Relaxed structures from a DFT study of interstitial Ru in LaAlO3 (R-3c)

They can include metastable forms and reference structures, such as a clean host or a free molecule. Learned potentials proposed many of the starting structures, and made any amorphous part.

A periodic cell (Al16La16O48Ru, charge +6, net moment 2 μB), relaxed in DD-RSH-CAM with forces of up to 0.13 eV/Å left:
81
Lattice="-5.3688 3.0997 8.7405 -5.3688 -3.0997 -8.7405 0 -6.1993 8.7405" pbc="T T T"
La -5.406 -3.148 -5.552
O -4.252 -2.177 -3.578
O -5.391 -4.636 -3.257
O -6.93 -2.435 -3.135
Al -5.4 -3.024 -2.496
O -3.479 -3.525 -1.512
La -2.315 -1.233 -1.321
O -5.072 -1.538 -1.205
La -5.355 -6.244 -1.143
La -8.134 -1.51 -1.103
O -5.91 -3.674 -0.806
Ru -4.263 -2.867 -0.087
Al -5.326 -9.22 0.006
Al -5.394 0.002 0.006
O -4.141 -4.692 0.64
O -2.579 -2.971 0.819
O -4.185 -1.276 0.937
O -5.319 -7.601 1.026
O -6.813 -0.87 0.988
O -1.474 -0.593 1.024
O -8.222 -3.164 1.164
O -9.529 -0.784 1.165
O -6.908 -5.48 1.289
La -6.008 -3.319 1.712
Al -2.687 -1.558 2.207
Al -8.183 -1.466 2.205
Al -5.517 -6.325 2.32
O -3.897 -6.784 3.045
O -1.302 -2.287 3.144
O -2.871 -0.044 3.213
O -8.1 0.06 3.207
O -3.994 -2.5 3.28
O -6.644 -7.186 3.394
O -5.47 -4.756 3.409
La -2.655 -4.672 3.354
O -9.387 -2.319 3.353
O -6.754 -2.179 3.43
La -5.438 0.054 3.398
La -8.27 -4.742 3.47
Al -2.725 -7.728 4.301
Al -0.042 -3.078 4.367
Al -2.736 1.506 4.393
Al -5.336 -3.109 4.521
La -5.384 -6.151 5.448
O -2.696 -6.161 5.427
O -1.441 -3.781 5.375
La -8.008 -1.631 5.353
La -2.753 -1.58 5.415
O -4.162 0.851 5.392
O -8.055 -6.195 5.468
O -9.471 -3.91 5.529
O -6.77 -3.826 5.486
O -5.273 -1.568 5.501
O -6.815 0.666 5.514
O -4.094 -3.925 5.591
Al -8.039 -4.66 6.597
Al -2.646 -4.57 6.559
Al -5.301 -0.042 6.574
O -1.177 -5.328 7.512
O -6.582 -5.44 7.587
La -5.324 -3.198 7.628
O -3.729 -0.684 7.552
O -9.271 -5.465 7.737
O -8.069 -3.097 7.681
O -2.551 -3.006 7.656
O -5.322 1.549 7.667
O -3.867 -5.418 7.815
O -6.381 -0.954 7.795
Al -7.755 -1.664 8.695
Al -2.871 -1.656 8.846
O -4.246 -2.367 9.721
O -5.34 -4.813 9.938
La -8.032 -4.729 9.857
La -2.709 -4.622 9.881
La -5.327 0.016 9.862
O -6.89 -2.457 10.004
Al -5.415 -3.147 10.953
O -3.951 -3.797 11.978
O -5.375 -1.547 12.026
O -6.611 -3.941 12.135
La -5.32 -3.081 14.156

A periodic cell (Al16La16O48Ru, charge +5, net moment 1 μB), relaxed in DD-RSH-CAM with forces of up to 0.10 eV/Å left:
81
Lattice="-5.3688 3.0997 8.7405 -5.3688 -3.0997 -8.7405 0 -6.1993 8.7405" pbc="T T T"
La -5.414 -3.139 -5.386
O -5.168 -4.691 -3.257
O -6.717 -2.438 -3.294
O -3.993 -2.311 -3.108
Al -5.396 -3.076 -2.191
La -5.318 -6.523 -1.418
O -6.674 -4.132 -1.175
La -8.102 -1.478 -1.139
O -5.544 -1.491 -1.052
La -2.63 -1.421 -1.122
O -4.383 -3.871 -0.722
Al -2.723 -4.633 -0.002
Ru -5.723 -4.508 0.487
O -6.786 -5.965 0.674
O -4.176 -5.675 0.847
O -9.323 -1.059 0.947
O -7.417 -3.569 1.009
O -3.922 -0.593 1.026
O -1.305 -0.851 1.084
O -2.757 -3.134 1.24
O -6.773 -0.572 1.155
O -5.194 -8.013 1.308
La -5.258 -2.261 1.447
Al -5.32 -6.47 2.223
Al -2.573 -1.487 2.237
Al -8.107 -1.359 2.286
O -5.557 -4.597 2.438
O -9.321 -2.411 3.17
O -2.681 0.104 3.217
O -6.703 -6.897 3.289
La -8.093 -4.663 3.252
La -2.653 -4.623 3.293
O -8.291 0.134 3.252
O -4.035 -6.753 3.426
O -4.022 -2.153 3.395
O -1.31 -2.2 3.354
O -6.686 -2.063 3.369
La -5.348 0.282 3.396
Al -8.029 -7.716 4.374
Al -2.717 -7.696 4.399
Al -5.385 -2.918 4.494
O -4.113 -4.051 5.178
O -9.423 -4.045 5.323
O -6.714 -3.917 5.269
O -1.383 -3.859 5.417
La -8.043 -1.491 5.433
La -2.707 -1.528 5.417
O -6.704 0.706 5.35
O -4.039 0.79 5.437
O -7.964 -6.259 5.531
La -5.388 -6.206 5.51
O -2.569 -6.23 5.543
O -5.321 -1.58 5.675
Al -8.03 -4.643 6.466
Al -2.776 -4.626 6.491
Al -5.405 0.058 6.581
O -8.13 -2.966 7.422
O -3.025 -3.011 7.396
O -4.105 -5.396 7.545
O -5.494 1.662 7.521
O -9.388 -5.429 7.648
O -1.404 -5.315 7.748
O -6.741 -5.244 7.66
La -5.49 -3.074 7.661
O -6.887 -0.636 7.657
O -4.059 -0.533 7.774
Al -5.416 -6.02 8.649
Al -2.915 -1.652 8.585
Al -5.355 3.047 8.771
O -6.831 -2.394 9.749
La -2.763 -4.726 9.828
La -8.052 -4.649 9.805
O -5.318 -4.586 9.831
O -4.086 -2.248 9.81
La -5.469 0.027 9.821
Al -5.409 -3.038 10.885
O -5.503 -1.481 11.903
O -6.728 -3.857 11.998
O -4.041 -3.756 12.063
Al -5.346 -0.002 13.034
La -5.394 -3.129 14.154

A periodic cell (Al16La16O48Ru, charge +4), relaxed in DD-RSH-CAM with forces of up to 0.17 eV/Å left:
81
Lattice="-5.3688 3.0997 8.7405 -5.3688 -3.0997 -8.7405 0 -6.1993 8.7405" pbc="T T T"
La -5.397 -3.097 -5.462
Al -8.052 -1.542 -4.328
O -3.965 -2.591 -3.425
O -6.657 -2.419 -3.341
O -5.336 -4.81 -3.117
Al -5.361 -3.074 -2.199
Ru -2.4 -2.545 -2.168
O -3.758 -3.554 -1.224
O -5.358 -1.386 -1.207
La -5.404 -6.172 -1.063
La -7.995 -1.521 -1.099
O -6.582 -3.794 -1
La -2.8 -0.841 -0.49
Al -8.055 -4.575 0.007
Al -2.686 -4.621 -0.02
Al -5.345 -9.115 0.118
O -9.502 -0.981 0.847
O -6.753 -5.531 1.035
O -4.084 -5.233 1.037
O -6.797 -0.775 1.004
O -2.52 -3.023 1.1
O -5.147 -7.699 1.194
O -7.964 -3.155 1.204
La -5.443 -3.057 1.178
O -4.192 -0.81 1.235
O -1.306 -0.607 1.243
Al -8.106 -1.516 2.104
Al -5.359 -6.132 2.201
Al -2.675 -1.558 2.333
O -8.271 0.134 2.953
O -5.526 -4.569 3.198
La -2.69 -4.585 3.221
O -9.436 -2.297 3.243
La -5.33 -0.005 3.195
O -6.724 -6.976 3.267
La -8.063 -4.656 3.251
O -3.981 -2.406 3.292
O -6.682 -2.173 3.316
O -2.794 0.042 3.3
O -4.037 -6.747 3.412
O -1.349 -2.224 3.409
Al -0.047 -3.153 4.37
Al -5.31 -3.13 4.379
O -6.695 0.277 5.068
O -3.972 -4.171 5.347
O -9.395 -4.044 5.309
La -8.122 -1.9 5.266
La -2.608 -1.499 5.446
O -7.932 -6.259 5.535
La -5.407 -6.165 5.452
O -1.363 -4.057 5.458
O -6.694 -3.875 5.479
O -4.026 0.821 5.514
O -5.047 -1.723 5.569
O -2.53 -6.896 5.765
Al -8.112 -4.697 6.546
Al -5.226 -0.157 6.473
Al -2.704 -4.438 6.639
O -6.043 1.33 7.282
O -6.771 -0.975 7.401
O -2.771 -2.876 7.507
O -9.525 -5.549 7.551
O -8.308 -3.099 7.581
O -6.788 -5.284 7.722
O -4.082 -5.206 7.724
La -5.394 -3.097 7.65
O -4.032 -0.55 7.786
O -1.404 -5.177 7.86
Al -5.522 -6.113 8.757
O -6.743 -2.373 9.702
La -8.037 -4.568 9.766
O -4.046 -2.318 9.82
O -5.387 -4.656 9.924
La -5.372 0.011 9.851
La -2.736 -4.408 10.029
Al -5.427 -3.057 10.921
O -5.495 -1.472 11.897
O -6.755 -3.81 12.032
O -4.041 -3.756 12.087
Al -8.106 -4.694 12.872
La -5.385 -3.128 14.167

A periodic cell (Al16La16O48Ru, charge +3, net moment 3 μB), relaxed in DD-RSH-CAM:
81
Lattice="-5.3688 3.0997 8.7405 -5.3688 -3.0997 -8.7405 0 -6.1993 8.7405" pbc="T T T"
La -5.345 -3.102 -5.457
Al -5.38 -6.174 -4.36
Al -8.029 -1.573 -4.364
O -5.306 -4.619 -3.3
O -4.11 -2.194 -3.313
O -6.813 -2.38 -3.167
Al -5.424 -3.133 -2.269
La -2.179 -1.225 -1.478
O -3.909 -3.801 -1.168
La -5.366 -6.207 -1.086
La -8.078 -1.55 -1.083
O -6.601 -3.993 -1.007
O -5.405 -1.581 -1.042
Ru -4.019 -2.323 0.008
O -1.439 -0.654 1.024
O -5.322 -7.712 1.056
O -4.149 -5.305 1.06
O -8.129 -3.085 1.09
O -2.634 -3.066 1.059
O -6.813 -0.68 1.053
O -6.88 -5.523 1.24
O -9.502 -0.813 1.202
O -4.13 -0.846 1.184
La -5.861 -3.422 1.496
Al -5.358 -6.28 2.221
Al -8.113 -1.503 2.216
Al -2.615 -1.515 2.286
O -3.914 -6.914 3.19
O -1.226 -2.267 3.184
O -6.586 -7.137 3.348
La -2.678 -4.657 3.301
O -3.929 -2.452 3.331
O -6.683 -2.237 3.315
O -8.121 -0.009 3.305
La -5.383 0.012 3.321
O -2.733 -0.029 3.317
La -8.173 -4.693 3.393
O -5.454 -4.725 3.4
O -9.316 -2.417 3.351
Al -5.354 -3.098 4.462
O -8.012 -6.167 5.429
O -2.585 -6.122 5.358
O -1.453 -3.711 5.409
La -8.027 -1.56 5.434
O -6.725 0.689 5.442
O -4.092 0.868 5.406
La -5.362 -6.189 5.457
O -9.489 -3.94 5.548
O -6.807 -3.754 5.465
O -5.287 -1.539 5.453
La -2.693 -1.548 5.474
O -4.125 -3.933 5.568
Al -2.681 -4.567 6.537
Al -5.295 -0.045 6.542
Al -8.031 -4.641 6.589
O -1.16 -5.325 7.517
O -6.588 -5.37 7.56
La -5.354 -3.093 7.647
O -3.906 -0.735 7.555
O -9.242 -5.519 7.733
O -3.891 -5.543 7.697
O -8.099 -3.119 7.693
O -2.717 -3.134 7.701
O -6.595 -0.869 7.704
O -5.279 1.537 7.666
Al -5.417 -6.094 8.744
Al -2.747 -1.591 8.716
Al -10.661 -6.157 8.782
Al -7.992 -1.653 8.754
O -5.309 -4.628 9.805
La -2.675 -4.64 9.841
O -4.167 -2.228 9.765
La -5.33 0.003 9.841
La -8.053 -4.656 9.852
O -6.821 -2.377 9.937
Al -5.378 -3.107 10.908
O -3.92 -3.807 11.95
O -6.601 -3.993 12.033
O -5.396 -1.58 12.069
Al -8.054 -4.649 13.036
La -5.235 -3.054 14.105

A periodic cell (Al16La16O48Ru, charge +2, net moment 2 μB), relaxed in DD-RSH-CAM with forces of up to 0.16 eV/Å left:
81
Lattice="-5.3688 3.0997 8.7405 -5.3688 -3.0997 -8.7405 0 -6.1993 8.7405" pbc="T T T"
La -5.349 -3.1 -5.449
Al -5.377 -6.174 -4.354
Al -8.031 -1.574 -4.37
O -5.287 -4.617 -3.285
O -4.109 -2.189 -3.319
O -6.822 -2.413 -3.199
Al -5.422 -3.107 -2.248
La -2.221 -1.248 -1.449
O -3.905 -3.813 -1.176
La -5.358 -6.191 -1.081
La -8.053 -1.555 -1.081
O -5.485 -1.529 -1.11
O -6.605 -3.996 -1.009
Ru -4.019 -2.323 0.008
O -1.434 -0.651 1.026
O -5.317 -7.711 1.053
O -4.149 -5.31 1.071
O -8.123 -3.081 1.088
O -2.554 -3.119 1.127
O -6.822 -0.671 1.059
O -6.877 -5.523 1.235
O -9.508 -0.821 1.204
O -4.135 -0.834 1.193
La -5.819 -3.4 1.466
Al -5.361 -6.273 2.221
Al -8.112 -1.508 2.216
Al -2.618 -1.541 2.265
O -3.911 -6.907 3.191
O -1.217 -2.235 3.215
O -6.587 -7.141 3.341
La -2.684 -4.645 3.277
O -3.931 -2.458 3.336
O -6.676 -2.232 3.31
O -8.127 -0.014 3.311
La -5.373 0.002 3.305
O -2.752 -0.03 3.302
La -8.16 -4.689 3.386
O -5.461 -4.725 3.402
O -9.31 -2.427 3.354
Al -5.357 -3.1 4.458
O -7.992 -6.17 5.434
O -2.579 -6.122 5.356
O -1.453 -3.706 5.416
O -5.281 -1.534 5.447
O -6.732 0.684 5.447
O -4.097 0.879 5.403
La -5.355 -6.202 5.481
O -9.495 -3.954 5.546
O -6.815 -3.741 5.464
La -8.035 -1.55 5.453
La -2.689 -1.548 5.466
O -4.129 -3.94 5.566
Al -2.679 -4.574 6.536
Al -5.296 -0.04 6.541
Al -8.034 -4.635 6.589
O -1.163 -5.324 7.522
O -6.593 -5.325 7.577
O -3.9 -0.726 7.554
O -9.241 -5.527 7.73
O -3.89 -5.537 7.687
O -8.121 -3.108 7.692
La -5.356 -3.092 7.654
O -2.722 -3.136 7.705
O -6.587 -0.876 7.698
O -5.286 1.533 7.669
Al -5.414 -6.121 8.726
Al -2.743 -1.586 8.721
Al -10.665 -6.161 8.777
Al -7.994 -1.627 8.771
La -8.053 -4.655 9.843
La -2.681 -4.656 9.839
O -5.287 -4.639 9.806
O -4.167 -2.22 9.768
La -5.356 0.008 9.838
O -6.815 -2.422 9.92
Al -5.374 -3.112 10.909
O -6.594 -4.006 12.033
O -3.913 -3.793 11.951
O -5.416 -1.577 12.064
Al -8.051 -4.648 13.04
La -5.248 -3.058 14.112

A periodic cell (Al16La16O48Ru, charge +1, net moment 1 μB), relaxed in DD-RSH-CAM with forces of up to 0.13 eV/Å left:
81
Lattice="-5.3688 3.0997 8.7405 -5.3688 -3.0997 -8.7405 0 -6.1993 8.7405" pbc="T T T"
La -5.366 -3.109 -5.461
Al -8.037 -1.571 -4.376
O -5.297 -4.592 -3.358
O -4.092 -2.178 -3.294
O -6.801 -2.382 -3.209
Al -5.406 -3.121 -2.244
La -2.291 -1.292 -1.422
O -3.951 -3.931 -1.221
La -5.361 -6.183 -1.085
O -6.644 -4.025 -1.073
La -8.057 -1.562 -1.089
O -5.522 -1.544 -1.103
Ru -4.027 -2.326 -0.001
O -5.292 -7.693 1.013
O -8.1 -3.053 1.036
O -4.127 -5.307 1.104
O -2.532 -3.108 1.1
O -6.804 -0.645 1.097
O -1.411 -0.627 1.07
O -6.861 -5.513 1.203
O -9.49 -0.798 1.184
O -4.103 -0.722 1.218
La -5.764 -3.361 1.42
Al -5.371 -6.266 2.207
Al -8.112 -1.516 2.206
Al -2.648 -1.531 2.241
O -3.94 -6.929 3.198
O -1.253 -2.27 3.206
O -6.616 -7.162 3.287
La -8.147 -4.686 3.344
La -2.695 -4.641 3.257
O -9.342 -2.463 3.292
O -3.962 -2.475 3.291
O -6.701 -2.253 3.306
O -8.16 -0.042 3.334
La -5.376 -0.014 3.284
O -5.488 -4.736 3.403
O -2.757 -0.06 3.355
Al -5.369 -3.101 4.44
Al -0.017 -3.081 4.373
O -2.566 -6.116 5.334
O -7.977 -6.143 5.383
O -5.263 -1.511 5.403
O -6.722 0.7 5.432
O -4.081 0.909 5.446
La -5.359 -6.211 5.48
O -9.484 -3.928 5.535
O -4.115 -3.923 5.54
O -6.796 -3.719 5.498
O -1.439 -3.69 5.451
La -8.047 -1.539 5.454
La -2.688 -1.544 5.459
Al -2.683 -4.585 6.53
Al -5.311 -0.036 6.532
Al -8.039 -4.642 6.576
O -1.193 -5.339 7.534
O -3.927 -5.545 7.633
O -6.618 -5.366 7.574
La -5.367 -3.103 7.646
O -6.619 -0.908 7.641
O -3.933 -0.755 7.554
O -9.273 -5.565 7.666
O -8.129 -3.163 7.731
O -2.762 -3.159 7.725
O -5.323 1.501 7.701
Al -5.4 -6.133 8.733
Al -8.023 -1.62 8.745
Al -2.743 -1.585 8.718
Al -10.68 -6.167 8.76
O -5.294 -4.589 9.747
La -2.693 -4.669 9.823
La -8.056 -4.649 9.832
O -4.149 -2.187 9.812
La -5.366 0.009 9.827
O -6.805 -2.387 9.904
Al -5.385 -3.11 10.902
O -3.939 -3.825 11.943
O -6.627 -4.033 11.98
O -5.446 -1.609 12.095
Al -8.055 -4.651 13.039
La -5.276 -3.066 14.134

A periodic cell (Al16La16O48Ru), relaxed in DD-RSH-CAM with forces of up to 0.11 eV/Å left:
81
Lattice="-5.3688 3.0997 8.7405 -5.3688 -3.0997 -8.7405 0 -6.1993 8.7405" pbc="T T T"
La -5.382 -3.113 -5.454
Al -8.035 -1.575 -4.375
O -5.306 -4.585 -3.368
O -4.088 -2.182 -3.296
O -6.797 -2.393 -3.22
Al -5.381 -3.109 -2.205
La -2.329 -1.319 -1.392
O -3.957 -3.996 -1.254
La -5.352 -6.171 -1.084
O -6.65 -4.025 -1.077
La -8.046 -1.567 -1.086
O -5.563 -1.51 -1.144
Ru -4.028 -2.326 -0.001
O -5.29 -7.694 1.011
O -8.093 -3.053 1.036
O -4.122 -5.321 1.111
O -2.492 -3.141 1.141
O -6.803 -0.645 1.102
O -1.405 -0.628 1.074
O -6.853 -5.509 1.199
O -9.489 -0.797 1.185
O -4.097 -0.656 1.251
La -5.726 -3.333 1.388
Al -5.371 -6.263 2.207
Al -8.107 -1.519 2.203
Al -2.673 -1.544 2.203
O -3.941 -6.932 3.201
La -2.697 -4.636 3.246
O -1.256 -2.259 3.218
O -6.621 -7.156 3.284
La -8.126 -4.68 3.33
O -9.341 -2.469 3.288
O -3.966 -2.472 3.293
O -6.7 -2.255 3.302
O -8.164 -0.044 3.336
La -5.369 -0.02 3.275
O -5.488 -4.733 3.398
O -2.748 -0.067 3.365
Al -5.37 -3.1 4.434
Al -0.019 -3.078 4.372
O -2.566 -6.119 5.339
O -7.974 -6.143 5.383
O -5.259 -1.509 5.401
O -6.723 0.702 5.435
O -4.083 0.917 5.449
La -5.356 -6.217 5.491
O -9.483 -3.927 5.534
O -4.113 -3.919 5.537
O -6.796 -3.72 5.495
O -1.434 -3.694 5.454
La -8.053 -1.534 5.464
La -2.674 -1.537 5.451
Al -2.683 -4.589 6.53
Al -5.315 -0.034 6.534
Al -8.037 -4.641 6.579
O -1.201 -5.344 7.538
O -3.933 -5.529 7.627
O -6.621 -5.353 7.585
O -6.621 -0.906 7.635
O -3.934 -0.757 7.553
O -9.28 -5.569 7.657
O -8.12 -3.172 7.742
O -2.764 -3.158 7.727
La -5.381 -3.107 7.655
O -5.329 1.5 7.701
Al -5.379 -6.17 8.735
Al -8.044 -1.582 8.744
Al -2.739 -1.581 8.72
Al -10.684 -6.172 8.758
O -5.303 -4.58 9.737
La -2.701 -4.682 9.823
La -8.044 -4.642 9.823
O -4.143 -2.185 9.82
La -5.378 0.013 9.822
O -6.801 -2.399 9.894
Al -5.386 -3.111 10.9
O -3.94 -3.826 11.944
O -6.627 -4.033 11.982
O -5.448 -1.609 12.095
Al -8.053 -4.653 13.044
La -5.297 -3.073 14.147

A periodic cell (Al16La16O48Ru, charge +4, net moment 2 μB), relaxed in DD-RSH-CAM:
81
Lattice="-5.3688 3.0997 8.7405 -5.3688 -3.0997 -8.7405 0 -6.1993 8.7405" pbc="T T T"
La -5.382 -3.085 -5.471
Al -8.037 -1.541 -4.322
O -3.884 -2.733 -3.44
O -6.578 -2.417 -3.376
O -5.333 -4.843 -3.075
Al -5.348 -3.084 -2.165
O -5.391 -1.357 -1.232
La -5.427 -6.199 -1.053
O -3.817 -3.439 -1.073
La -7.983 -1.518 -1.085
O -6.633 -3.774 -1.023
La -2.812 -0.873 -0.495
Al -8.057 -4.584 0.015
Al -2.72 -4.603 -0.024
Al -5.35 -9.13 0.117
O -9.472 -0.951 0.858
O -6.734 -5.524 1.016
O -6.768 -0.792 1.016
O -4.055 -5.26 1.079
O -2.484 -3.035 1.132
O -5.156 -7.703 1.185
O -7.967 -3.157 1.208
La -5.43 -3.067 1.157
O -4.183 -0.8 1.23
O -1.296 -0.622 1.256
Al -8.093 -1.513 2.107
Al -5.372 -6.136 2.201
Al -2.665 -1.553 2.337
O -8.208 0.151 2.961
O -6.764 -6.961 3.24
La -8.066 -4.684 3.238
O -5.528 -4.569 3.2
La -2.7 -4.567 3.215
O -9.456 -2.269 3.238
La -5.331 -0.041 3.172
O -4.001 -2.393 3.266
O -6.698 -2.181 3.33
O -2.795 0.038 3.315
O -4.098 -6.79 3.428
O -1.365 -2.224 3.446
Al -0.059 -3.17 4.374
Al -5.311 -3.118 4.372
O -6.533 0.54 5.058
O -9.385 -4.062 5.285
O -3.963 -4.131 5.341
La -8.147 -1.97 5.25
O -7.908 -6.259 5.537
La -5.408 -6.142 5.459
O -1.355 -4.087 5.46
O -6.673 -3.872 5.505
O -5.045 -1.671 5.53
La -2.587 -1.492 5.455
O -3.928 0.819 5.597
O -2.644 -6.896 5.765
Al -8.124 -4.714 6.549
Al -5.171 -0.137 6.483
Ru -7.727 0.488 6.474
Al -2.71 -4.452 6.637
O -6.841 -1.029 7.267
O -6.044 1.264 7.376
O -9.545 -5.562 7.533
O -2.764 -2.888 7.508
O -8.361 -3.1 7.576
La -5.382 -3.085 7.64
O -6.819 -5.277 7.747
O -4.1 -5.203 7.713
O -4.07 -0.608 7.819
O -1.412 -5.201 7.855
Al -5.522 -6.102 8.752
O -6.712 -2.342 9.628
La -8.041 -4.544 9.755
O -4.016 -2.346 9.85
O -5.403 -4.652 9.929
La -5.363 0.031 9.864
La -2.748 -4.435 10.026
Al -5.431 -3.046 10.911
O -5.496 -1.457 11.878
O -6.824 -3.713 11.98
O -4.086 -3.784 12.121
Al -8.104 -4.645 12.839
La -5.404 -3.157 14.172

A periodic cell (Al16La16O48Ru, charge +3, net moment 1 μB), relaxed in DD-RSH-CAM with forces of up to 0.10 eV/Å left:
81
Lattice="-5.3688 3.0997 8.7405 -5.3688 -3.0997 -8.7405 0 -6.1993 8.7405" pbc="T T T"
La -5.382 -3.091 -5.458
Al -2.746 -1.557 -4.324
O -5.242 -4.561 -3.368
O -4.175 -2.057 -3.253
O -6.829 -2.37 -3.181
Al -5.343 -3.055 -2.21
O -3.672 -3.837 -1.25
La -5.388 -6.228 -1.084
La -8.032 -1.556 -1.09
La -3.118 -0.82 -1.084
O -6.456 -4.008 -1.036
O -5.468 -1.548 -0.987
Al -8.005 -4.643 -0.03
Al -0.065 -0.008 0.038
Al -5.573 0.038 0.109
O -2.401 -3.087 0.843
O -5.287 -7.673 1.006
O -7.991 -3.064 1.023
O -4.171 -5.207 1.102
La -5.419 -3.08 1.117
O -4.163 -0.779 1.142
O -6.872 -0.658 1.147
O -1.512 -0.519 1.078
O -6.823 -5.468 1.195
O -9.553 -0.85 1.198
Al -5.372 -6.183 2.182
Al -8.081 -1.566 2.206
Al -2.662 -1.509 2.151
O -3.908 -2.532 3.119
O -3.936 -6.905 3.198
O -6.633 -2.292 3.227
O -1.229 -2.254 3.16
O -6.635 -7.124 3.284
La -8.044 -4.683 3.284
La -2.695 -4.671 3.304
O -9.294 -2.52 3.285
La -5.359 -0.01 3.264
O -5.48 -4.708 3.366
O -8.19 -0.072 3.408
O -2.8 -0.056 3.37
Al -5.321 -3.092 4.34
Al -10.724 -3.097 4.363
Al -2.71 1.55 4.385
O -5.142 -1.49 5.286
O -7.972 -6.135 5.376
La -5.494 -6.147 5.373
O -2.623 -6.095 5.429
O -1.374 -3.69 5.419
La -8.068 -1.7 5.361
La -2.598 -1.533 5.403
O -9.471 -3.925 5.545
O -4.041 -3.863 5.458
O -6.749 -3.746 5.523
O -4.151 0.995 5.464
O -6.871 0.522 5.72
Al -2.625 -4.467 6.457
Al -5.144 -0.119 6.463
Al -8.098 -4.696 6.599
O -3.779 -0.717 7.487
O -9.421 -5.722 7.607
O -6.735 -5.431 7.635
O -1.308 -5.35 7.553
La -5.301 -3.22 7.649
O -4.138 -5.251 7.656
O -2.676 -3.094 7.673
O -6.434 -1.277 7.657
Ru -7.36 0.338 7.651
O -8.249 -3.291 7.82
O -5.586 1.25 7.816
Al -8.078 -1.808 8.844
O -5.391 -4.634 9.848
O -4.133 -2.235 9.784
La -8.127 -4.723 9.908
La -2.683 -4.524 9.937
O -6.894 -2.493 10.029
La -5.252 -0.074 9.952
Al -5.415 -3.146 10.968
O -3.936 -3.821 11.941
O -5.447 -1.614 12.084
O -6.607 -4.092 12.189
La -5.378 -3.062 14.197

A periodic cell (Al16La16O48Ru, charge +5, net moment 3 μB), relaxed in DD-RSH-CAM with forces of up to 0.18 eV/Å left:
81
Lattice="-5.3688 3.0997 8.7405 -5.3688 -3.0997 -8.7405 0 -6.1993 8.7405" pbc="T T T"
La -5.402 -3.135 -5.368
O -5.124 -4.694 -3.25
O -6.738 -2.493 -3.252
O -4.007 -2.286 -3.131
Al -5.364 -3.079 -2.16
La -5.295 -6.536 -1.473
O -6.644 -4.281 -1.177
La -8.104 -1.464 -1.135
O -5.589 -1.471 -1.07
La -2.636 -1.434 -1.127
O -4.33 -3.72 -0.675
Al -2.741 -4.593 -0.025
Ru -5.796 -4.585 0.508
O -6.852 -5.974 0.826
O -4.24 -5.663 0.784
O -7.432 -3.493 0.94
O -9.331 -1.044 0.955
O -3.922 -0.615 1.019
O -1.309 -0.83 1.088
O -6.759 -0.57 1.149
O -5.192 -7.986 1.308
O -2.705 -3.134 1.272
La -5.217 -2.294 1.41
Al -5.322 -6.472 2.273
Al -2.557 -1.487 2.251
Al -8.089 -1.371 2.268
O -5.519 -4.595 2.503
La -8.079 -4.658 3.243
O -9.305 -2.427 3.161
O -2.69 0.101 3.224
La -2.65 -4.613 3.307
O -6.673 -2.078 3.343
O -8.277 0.121 3.251
O -6.661 -6.936 3.357
O -3.991 -6.748 3.402
O -4.003 -2.164 3.389
O -1.283 -2.174 3.365
La -5.351 0.26 3.382
Al -8.028 -7.726 4.385
Al -2.708 -7.696 4.396
Al -5.383 -2.935 4.468
O -4.119 -4.053 5.199
O -9.424 -4.065 5.304
O -6.723 -3.911 5.267
O -1.396 -3.836 5.415
La -8.028 -1.494 5.412
La -2.719 -1.533 5.42
O -6.713 0.7 5.353
O -4.062 0.81 5.419
O -7.956 -6.264 5.536
La -5.382 -6.214 5.52
O -2.556 -6.228 5.544
O -5.323 -1.58 5.649
Al -8.028 -4.646 6.458
Al -2.779 -4.629 6.505
Al -5.408 0.063 6.569
O -8.153 -2.95 7.402
O -3.052 -3.029 7.434
O -5.505 1.667 7.523
O -9.383 -5.43 7.647
O -4.102 -5.421 7.552
La -5.517 -3.068 7.65
O -1.399 -5.294 7.75
O -6.744 -5.22 7.659
O -6.857 -0.645 7.655
O -4.048 -0.516 7.729
Al -5.436 -6.023 8.648
Al -2.964 -1.633 8.566
Al -5.363 3.062 8.77
O -6.877 -2.411 9.746
La -2.794 -4.762 9.827
La -8.056 -4.649 9.814
O -5.311 -4.58 9.823
O -4.117 -2.197 9.804
La -5.476 0.038 9.818
Al -5.417 -3.034 10.882
O -5.521 -1.478 11.9
O -6.704 -3.871 12.004
O -4.016 -3.741 12.04
Al -5.336 -0.001 13.02
La -5.392 -3.14 14.143
